Simulation summary

crystal; symmetry; system; method; remark; result; measured
CuNaS2; C2/m; neutral vacant copper site (Va_Cu); DFT (r2SCAN); -; vacancy-induced change in total magnetic moment 0.00 μB; -
Pd19Tl5; Pmmm; (312) facet; DFT (r2SCAN); on (312), next to Pd; "r2SCAN E_act for H2O_ads dissociation 1.05 eV; r2SCAN activation energy for H2O dissociation from the gas phase 0.67 eV; H2O dissociated-state energy with the fragments next to each other (r2SCAN meta-GGA) -0.27 eV; ETS(H2O dissociation, r²SCAN) 0.67 eV"; -
HfAs2O7; P21/c; -; DFT (r2SCAN); -; E_f -2.08 eV per atom; -
cubic perovskite F3MgRb; -; -; DFT (r2SCAN); -; "density 4.14 g/cm³; formation energy with respect to competing phases -17 meV atom⁻¹; cohesion energy 4.56 eV per atom"; -
In2Ir; Fddd; (011) facet, slab: large; DFT (r2SCAN); -; "DFT-r2SCAN adsorption energy of atomic hydrogen -0.71 eV; DFT-r2SCAN adsorption energy of atomic sulfur -0.87 eV; r²SCAN adsorption energy difference ΔE_H* − ΔE_S* 0.16 eV"; -
AlCaCu; Imma; -; DFT (r2SCAN); -; average energy of a set of vacancies 1.19 eV; -
Cd(NH3)2F2; C2/m; -; hybrid DFT (HSE06); -; computed VBM–CBM gap 5.28 eV; -
HgCdO2; P4122; -; hybrid DFT (HSE06); -; V/N 18.5 Å³/atom; HgCdO2 (C2/m): volume = 15.04 Å³/atom (diffraction)